Crystal & Symmetry & System & Method & V/N [Å³ per atom] & observed \\
\hline
YPt4Cd & F-43m & - & DFT-r2SCAN & 18.0 & - \\
Mn2O7 & Cmm2, No. 35 & without spin polarization & DFT-PBE & 22.9 & Mn2O7 (P21/c): volume 14.65 Å³/atom (diffraction) \\
Cr3Se4 & C2/m, No. 12 & - & DFT-PBE & 19.0 & - \\
Eu2CuZnSn2 & P3m1, No. 156 & - & DFT-r2SCAN & 24.8 & - \\
RbNa2AuO2 & Pnnm, No. 58 & - & DFT-r2SCAN & 18.8 & volume 18.90 Å³/atom (diffraction) \\
CsLaFeO3 & P63/mmc & - & r2SCAN+U & 19.8 & - \\
Zr2FeCoIr4B2 & P4/mbm, No. 127 & - & DFT-r2SCAN & 13.1 & - \\
LaPd5 & P6/mmm, No. 191 & - & DFT-r2SCAN & 18.4 & volume 17.97 Å³/atom (diffraction) \\
NaMnCl3 & I-4, No. 82 & - & r2SCAN+U & 28.0 & NaMnCl3 (R-3): volume 23.36 Å³/atom (diffraction) \\
Sb4As2Te3 & P-3m1 & - & r2SCAN+rVV10 & 29.4 & - \\
BaFeO3 & P-3m1, No. 164 & - & r2SCAN+U & 14.1 & BaFeO3 (R3m): volume 13.08 Å³/atom (293 K, diffraction) \\
Ca2Fe2O5 & Pmm2 & - & r2SCAN+U & 12.1 & Ca2Fe2O5 (Pnma): volume 12.46 Å³/atom (diffraction) \\
YbNiSi2 & Cmcm, No. 63 & - & DFT-r2SCAN & 16.1 & - \\
AgAlAsCl7 & P63mc & - & DFT-r2SCAN & 29.7 & - \\
TbB3O6 & R3, No. 146 & - & DFT-PBE & 8.3 & TbB3O6 (C2/c): volume 9.72 Å³/atom (293 K, diffraction) \\
Ba2FePaO6 & Fm-3m & - & r2SCAN+U & 15.0 & - \\